Simulation summary

Within r2SCAN meta-GGA, a (11-20) film of SrBiO3 (about 12 Å thick (on the ordered crystal's own axes)) is found to have an electron affinity of 3.8 eV. Within r2SCAN meta-GGA, a substitutional zinc impurity at the gold site (Zn(Au)) (12-fold site) in hexagonal Au7Cu2 [P-62m, hexagonal] (site fraction 1/21) is found to have a lattice constant a of 7.716 Å, a lattice constant c of 2.841 Å, a mean distance from the doped site to its 12 nearest neighbours of 2.816 Å and a change in volume per atom of -0.795 %. tetragonal SmRuGe [P4/nmm, tetragonal] was studied in HSE06 hybrid DFT, where its density of states within about 0.2 eV of the Fermi level equals 0.313 states/eV per atom, its spin polarisation near the Fermi level equals 73.83 % and its largest spin moment on one atom equals 5.807 μB. Within DFT (PBEsol), a substitutional hydrogen impurity at the fluorine site (H(F)) in a sheet of ZrP2O6F2 (site fraction 1/6) (remark: doubtful) is found to have an electron affinity of 3.2 eV. Within DFT-LDA, the (11-20) surface of V2Fe [P-3m1] (8.1 Å film) (remark: doubtful: it includes the strain energy of another functional's geometry) is found to have a surface energy of 3.3 J/m2. An atomically thin sheet of trigonal InSbSe3 [P3m1, trigonal] (thickness 1 layer) was studied in N12-SX, where its calculated smallest direct gap equals 1.771 eV. Experiment gives bulk InSbSe3 (Pnma) a band gap of 0.92 eV (optical measurement). A substitutional calcium impurity at the potassium site (Ca(K)) in tetragonal K2CuNiF6 [I4/mmm, tetragonal] (site fraction 1/6) was studied in DFT (PBEsol), where its calculated widest gap near the Fermi level equals 1.196 eV and its calculated gap between filled and empty levels equals 0.000 eV. Within r²SCAN+rVV10, a substitutional copper impurity at the manganese site (Cu(Mn)) in monoclinic Na2MnGeO4 [Pc, monoclinic] (site fraction 1/4) is found to have a net spin moment of the cell of 15.96 μB and a largest spin moment on one atom of 4.166 μB. Mn substituting for V (site 1 of 4) in HfNbV2C4 [R3m] (25% Mn) was studied in PBEsol+DMFT, where its largest lasting moment of a d shell in the paramagnet equals 1.893 μB and its largest instantaneous moment of a d shell equals 2.520 μB. Within SCAN, a substitutional phosphorus impurity at the arsenic site (P(As)) in tetragonal B3As2Sb [I-4m2, tetragonal] (site fraction 1/10) (remark: doubtful: it includes the strain energy of another functional's geometry) is found to have a substitution energy of -0.6 eV. Within r2SCAN meta-GGA, a neutral tellurium-on-bromine antisite defect (Te(Br)) in tetragonal Tl5Te2Br [I4/mcm, tetragonal] (32-atom simulation cell) is found to have a mean outward shift of the defect site's first shell of neighbours of -0.087 Å and a largest shift of a host atom of 0.101 Å. A neutral Fe-on-Pd antisite in Fe2Pd [Fd-3m] (24-atom cell, Pd-rich) was studied in rMS-RPBEl (remark: doubtful: it includes the strain energy of another functional's geometry), where its formation energy equals 1.0 eV. Within OFR2, trigonal NbTi2C3(10-10) [P-3m1, trigonal] (slab thickness = 10.7 Å) is found to have a work function of 4.0 eV. A slab model of the (110) surface of TaNiGa (~12 Å thick, outermost Ga replaced by In) was studied in HISS+SOC, where its calculated band gap equals 0.0 eV. cubic ScRhPtZn(1 1 0) [F-43m, cubic] (slab thickness = 4.4 Å) was studied in r2SCAN meta-GGA, where its work function equals 4.0 eV. trigonal Pt2Ag(0001) [P-3m1, trigonal] (slab thickness = 14.0 Å) was studied in HSE06 hybrid DFT, where its calculated band gap equals 0.0 eV. Within r2SCAN meta-GGA, a substitutional lead impurity at the silicon site (Pb(Si)) in trigonal Fe2Si [P-3m1, trigonal] (site fraction 1/12) (remark: doubtful) is found to have a substitution energy of 3.9 eV. A neutral nitrogen interstitial defect (N(i)) in monoclinic Ti2ZnO [P21/m, monoclinic] (32-atom host supercell, chemical potentials taken from the elemental phases) was studied in r2SCAN meta-GGA, where its formation energy equals -1.9 eV. Within vdW-DF3-opt1, an atomically thin sheet of monoclinic ZrMo2Se4Te2 [Cm, monoclinic] (thickness 1 layer) (remark: doubtful: it includes the strain energy of another functional's geometry) is found to have a formation energy of -0.6 eV/atom. Within r2SCAN meta-GGA, a substitutional palladium impurity at the nickel site (Pd(Ni)) (next to 3 Al, 1 Cu, 3 Ni and 4 Ti) in trigonal Ti2Ni3CuAl2 [P3m1, trigonal] (site fraction 1/12) is found to have a density of states within about 0.4 eV of the Fermi level of 0.530 states/eV per atom. FePt2Pd2Ni3 [P2/m] was studied in r2SCAN meta-GGA, where its net magnetic moment equals 0.9 μB/atom. trigonal BaMgAu2Zn2 [P-3m1, trigonal] was studied in DFT (PBEsol), where its calculated band gap equals 0.0 eV. Within DFT (PBEsol), trigonal Pd2AuCuSn4 [P-3m1, trigonal] is found to have a volume of 20 Å³/atom. Within SCAN+rVV10, rhombohedral Sn2TaSe6 [R-3, rhombohedral] is found to have a density of states within about 0.4 eV of the Fermi level of 0.273 states/eV per atom. orthorhombic BeCd2SeTe2(0 1 0) [Imm2, orthorhombic] (slab thickness = 8.5 Å) was studied in r2SCAN meta-GGA, where its electron affinity equals 3.6 eV. Within DFT (PBEsol), monoclinic CsVAs2S7 [C2, monoclinic] is found to have a formation energy of -0.4 eV/atom. Within SOGGA, tetragonal LaYBi [I4/mmm, tetragonal] is found to have a density of states within about 0.2 eV of the Fermi level of 1.049 states/eV per atom. A neutral carbon interstitial defect (C(i)) in rhombohedral ScZr4Se8 [R-3m, rhombohedral] (26-atom host supercell, chemical potentials taken from the elemental phases) was studied in DFT (PBEsol), where its formation energy equals 2.5 eV. Within r²SCAN+rVV10, a substitutional palladium impurity at the zirconium site (Pd(Zr)) (12-fold site) in tetragonal Zr5Te4 [I4/m, tetragonal] (site fraction 1/15) is found to have a density of states within about 0.4 eV of the Fermi level of 0.590 states/eV per atom. Within PET-OMat-S (machine-learned potential), rhombohedral Ti4Ru(11-20) [R-3m, rhombohedral] (slab thickness = 8.8 Å) is found to have a surface energy of 1.9 J/m2. Within EAM (force field), rhombohedral Pd2NiAu [R-3m, rhombohedral] is found to have an elastic constant C44 of 37.13 GPa, a Poisson's ratio (Hill average) of 0.388, a longitudinal speed of sound in a polycrystal of 4.132 km/s, a transverse speed of sound in a polycrystal of 1.769 km/s and an elastic Debye temperature of 243.3 K. BaSrMgGa2As4 [Cm] was studied in r2SCAN meta-GGA, where its mean distance from Sr to its 7 nearest neighbours equals 3.306 Å and its mean distance from Ba to its 7 nearest neighbours equals 3.360 Å.